Simulation summary

According to r2SCAN, In3Ti5 (#65) has a V/N of 18.9 Å³ per atom.
At the r2SCAN+rVV10 level, La2NaRbBr8 (#10) shows a VB1–VB2 splitting of 0.00 eV.
At the r2SCAN+rVV10 shifted to the HSE06 gap level, Tl3PO3S (P63) shows a direct absorption edge (α = 1 μm⁻¹) of 3.32 eV, a computed energy difference ΔE (absorption onset minus band gap) of 0.21 eV, a direct absorption edge (α = 10 μm⁻¹) of 3.55 eV, a direct absorption coefficient at 589 nm of 0.00 per μm and an ideal solar cell efficiency for a 0.5 μm thick absorber with direct absorption only of 2.0 %.
According to r2SCAN, Ba2AgAu4Zn3 (P-4m2) has an E_form of -0.51 eV/atom.
At the r2SCAN+U level, 3R-cuprous chromite shows a shear modulus of 61.3 GPa, a Young's modulus of 164 GPa, a Poisson's ratio σ of 0.34, a ρ of 5.62 g cm⁻³, an incompressibility K of 161 GPa and an AU of 2.0. Experiment gives it a bulk modulus of 156.7 GPa (powder, high-pressure X-ray diffraction).
At the r2SCAN+rVV10 level, Np2LiKTe4 (#63) shows a V/N of 33.7 Å³ per atom.
At the HSE06 level, TlK2Rb3Br6 (#12) shows a computed band-gap energy of 4.75 eV.
According to r2SCAN+U, CrRb3F6 (#225) has a m(Cr) of 2.41 Bohr magnetons.